Calculated properties

Cr2As [P4/nmm]
functional: GGA-PBE
shear modulus of elasticity: 68 GPa
Young modulus: 175 GPa

Ga2Zr4NbN3 [No. 160]
functional: GGA-PBE
shear modulus of elasticity: 101 GPa
Young modulus: 251 GPa

Ta3Mo2C4 [No. 164], non-spin-polarized
functional: r2SCAN meta-GGA
shear modulus of elasticity: 142 GPa
Young modulus: 369 GPa

Ni3Sn4 [No. 12]
functional: r2SCAN meta-GGA
shear modulus of elasticity: 55 GPa
Young modulus: 143 GPa
expt.: shear modulus 50 GPa (293 K, from Young's modulus and Poisson's ratio measured in compression), Young's modulus 133 GPa

WNi4 [No. 87]
functional: GGA-PBE
shear modulus of elasticity: 98 GPa
Young modulus: 258 GPa
expt.: WNi4 (alloy, Fm-3m): Young's modulus 253 GPa (film, nanoindentation)

CeBiThF4 [No. 186]
functional: r²SCAN+U
shear modulus of elasticity: 43 GPa
Young modulus: 113 GPa

TlBaSnSbTe5 [Cmc21]
functional: r²SCAN+rVV10
shear modulus of elasticity: 12.3 GPa
Young modulus: 31.9 GPa

Li2SiN2 [No. 122]
functional: r2SCAN meta-GGA
shear modulus of elasticity: 94 GPa
Young modulus: 221 GPa

Na2Au2In [P4/mbm]
functional: r2SCAN meta-GGA
shear modulus of elasticity: 17 GPa
Young modulus: 44 GPa

GdPt2In [No. 194]
functional: r2SCAN meta-GGA
shear modulus of elasticity: 42 GPa
Young modulus: 113 GPa

MgPtAu4 [Amm2]
functional: r2SCAN meta-GGA
shear modulus of elasticity: 34 GPa
Young modulus: 96 GPa

VCrBC [Cmcm]
functional: r2SCAN meta-GGA
shear modulus of elasticity: 218 GPa
Young modulus: 530 GPa